First-principles data

- CdSnN2 [R-3m]: PBEsol DOS within ~0.2 eV of E_F 0.081 states/eV per atom
- BaAlF6 [Fm-3m]: WC DOS within ~0.2 eV of E_F 1.837 states/eV per atom
- Y3Au2Zn [P4/mmm]: HSE03 DOS within ~0.2 eV of E_F 0.479 states/eV per atom
- Mn2GaC [P63/mmc], fixed Mo2GaC cell: MS1 DOS within ~0.2 eV of E_F 0.433 states/eV per atom, spin polarisation in the vicinity of the Fermi level -3.41 %, largest atomic spin magnetic moment 2.943 μB [experiment: Mn2GaC (P63/mmc): ordered moment = 1.51 μB (film, 150 nm, for Mn, 300 K, neutron diffraction)]
- Gd3ScO [Pm-3m], (001) in-plane biaxial strain of +1.2%: r2SCAN (remark: not the ground state) DOS within ~0.2 eV of E_F 0.781 states/eV per atom, spin polarisation in the vicinity of the Fermi level 17.38 %, largest atomic spin magnetic moment 7.276 μB, strain energy per atom 1.930 meV per atom, mean in-plane stress σ_∥ (positive = tensile) 1.126 GPa
- Ti3Ga [P63/mmc], fixed Ti3Sn cell: PBEsol DOS within ~0.2 eV of E_F 1.013 states/eV per atom
- PdNiAgIn2 [P3m1], pressure: 8 GPa: LAK DOS within ~0.2 eV of E_F 0.511 states/eV per atom
- LaInAlGe2 [P3m1], fixed SrInAlGe2 cell: r2SCAN DOS within ~0.2 eV of E_F 0.445 states/eV per atom, directionally averaged bare plasma frequency 3.973 eV, c-axis Drude plasma frequency 2.779 eV, ρ_0λ averaged over transport directions 18.83 10⁻¹⁶ Ω m², in-plane ρλ product 15.29 10⁻¹⁶ Ω m², out-of-plane (c-axis) ρλ product 35.15 10⁻¹⁶ Ω m²
- A15 vanadium-gallium [Pm-3n]: mBEEF DOS within ~0.2 eV of E_F 1.714 states/eV per atom
- NiCu2Si [I-4m2]: PBEsol DOS within ~0.2 eV of E_F 0.436 states/eV per atom, average electron speed at the Fermi level 6.561 10⁵ m/s, VRH shear modulus G 56.77 GPa, E_Hill 155.2 GPa, C11 236.2 GPa, C12 160.7 GPa
- Pt2CuAl5 [Pm], fixed Ni2CuAl5 cell: r2SCAN DOS within ~0.2 eV of E_F 0.264 states/eV per atom
- SrPbP [P4/nmm]: r2SCAN DOS within ~0.2 eV of E_F 0.257 states/eV per atom, VRH shear modulus G 23.14 GPa, E_Hill 58.61 GPa, C11 69.17 GPa, C12 44.34 GPa, C13 14.65 GPa